First-principles data

| crystal | symmetry | system | experimental value | functional | remark | result |
|---|---|---|---|---|---|---|
| Ca3AsPO8 | R3m | - | - | GLLB-SC | - | effective mass of electrons 0.59 mₑ |
| TiTaSi | Pnma | using the HfTaSi cell parameters | - | SCAN | - | calculated E_gap 0.00 eV |
| InNbS4 | R-3m | external pressure of 5 GPa | - | PBEsol | - | a 4.252 angstrom; unit-cell parameter c 21.53 angstrom; mass density 4.965 g/cm³; nearest-neighbor distance averaged over all atoms 2.512 angstrom; shortest bond length from In to its first coordination sphere 2.701 angstrom; maximum distance from In to its first-shell neighbors 2.701 angstrom |
| MgSn5O6 | Cm | - | - | MACE-MPA-0+D3(BJ) (machine-learned potential) | - | formation enthalpy -1.64 eV per atom |
| Co4NiSi10 | R-3m | - | - | GFN1-xTB (tight binding) | - | V/N 13.9 Å3/atom |
| Pb2TiSnO6 | P4/mmm | - | - | PW91 | doubtful | effective mass of electrons 0.71 mₑ |
| AgPO3 | Fd-3m | - | - | r2SCAN | - | calculated minimum direct band gap 1.442 eV |
| δ-MoN | P63mc | -3% biaxial strain in the (0001) plane | - | r2SCAN | - | density of states N(E) averaged over approximately EF ± 0.4 eV 0.414 states/eV per atom |
| HfZr3S8 | I-42m | - | - | SevenNet-l3i5 (machine-learned potential) | without LO-TO splitting | highest Γ-point phonon frequency 360 1/cm |
| ordered Sn0.5Ge0.5O | P4/nmm | - | - | LDA | doubtful: it includes the strain energy of another functional's geometry | formation enthalpy -1.40 eV per atom |
| lithium oxide | Pn-3m | - | Li2O (Fm-3m): volume 8.18 Å³/atom (diffraction) | PBE+U | - | V/N 12.1 Å3/atom |
| ordered W0.125Mo0.875 | P2/m | - | - | PET-MAD-S 1.6 (machine-learned potential) | - | incompressibility 180 GPa |
| cementite (iron carbide) | Pnma | - | - | r2SCAN | - | density of states N(E) averaged over approximately EF ± 0.4 eV 0.586 states/eV per atom; spin polarization near EF -40.26 %; maximum local spin moment 2.532 μ_B |
| WVS2Te2 | P-6m2 | - | - | LDA | - | magnetization M 0.15 Bohr magnetons per atom |
| alpha-tungsten carbide | - | +1% (0001) biaxial strain | - | PBEsol | - | density of states N(E) averaged over approximately EF ± 0.2 eV 0.154 states/eV per atom; mean carrier speed at the Fermi energy 5.254 10⁵ m/s; energy relative to the unstrained structure 5.315 meV/atom; average in-plane stress (σxx + σyy)/2 (tensile > 0) 8.741 GPa |
| AuAlSe2 | P3m1 | - | - | revPBE | doubtful | mean carrier speed at the Fermi energy 3.308 10⁵ m/s |